WC gives B3Si (Imma) a theoretical largest gap near EF of 1.399 eV and a theoretical energy of the lowest unoccupied state relative to the highest occupied state of 1.399 eV. When it is measured, the band gap is 2.0 eV (diffuse reflectance).